Computed values

GaSr2Ge (Amm2); PET-MAD-S 1.6 (machine-learned potential); ΔHf -0.65 eV atom⁻¹
RhTa5 (P4/mmm), under biaxial strain of +1% in the (001) plane; hybrid DFT (HSE06) (remark: without LO-TO splitting); highest optical phonon frequency at Γ 189 1/cm
post-perovskite MgGeO3 (Cmcm), -0.5% biaxial strain in the (100) plane; TPSS; energy relative to the unstrained structure 0.804 meV per atom; average in-plane normal stress (+ tensile, − compressive) -2.263 GPa
SrZnO2 (R-3m), -1% biaxial strain in the (10-10) plane; DFT (r2SCAN); lowest optical phonon frequency at Γ (imaginary shown as negative) 118.5 1/cm; mean clamped-ion dielectric constant 3.197; orientationally averaged refractive index in the long-wavelength limit 1.788
rocksalt KF, under biaxial strain of +0.8% in the (111) plane; PBEsol+D3(BJ); computed energy gap 6.34 eV [experiment: unstrained KF (Fm-3m): band gap 10.9 eV]
ordered Ta1.5Nb0.5Cr (P4/mmm); MS-PBEl; ΔHf 0.04 eV atom⁻¹
AuK2H5 (I4mm); DFT (PBEsol); ΔHf -0.20 eV atom⁻¹
Si4GeSn3 (Amm2); DFT (r2SCAN) (remark: without LO-TO splitting); highest optical phonon frequency at Γ 434 1/cm
GaCoLaCa (F-43m); hybrid DFT (HSE06) (remark: not the ground state); ΔHf -0.35 eV atom⁻¹
Zn6S5Te (Cm), +1% uniaxial deformation along [010]; hybrid DFT (HSE06); cell parameter a 20.30 Å; cell parameter along the b axis 3.965 Å; c-axis lattice parameter 6.766 Å; density 4.390 g/cm3; average nearest-neighbor distance ⟨dNN⟩ 2.370 Å; shortest Zn nearest-neighbour distance 2.320 Å
SnCuNiCo (Pmmm); MACE-MPA-0 (machine-learned potential); volume per atom 13.3 Å³/atom
ScZnAsSe (R3m); MVS; hole effective mass (harmonic mean over directions) 1.606 m_e
ordered Hf0.2Zr0.8 (I4/m); PET-OMat-S (machine-learned potential); VRH shear modulus G 30.28 GPa; E_VRH 81.24 GPa; elastic constant C11 118.0 GPa; elastic constant C12 65.93 GPa; elastic constant C13 72.35 GPa; elastic constant C33 111.0 GPa
MgCdZn3O5 (Imm2); hybrid DFT (HSE06); computed energy gap 2.23 eV
ScK3Br6 (C2/m); RS-DDH; computed minimum direct band gap 6.307 eV
ordered GeS0.2Se0.4Te0.4 (I4mm); hybrid DFT (HSE06); ΔHf -0.07 eV atom⁻¹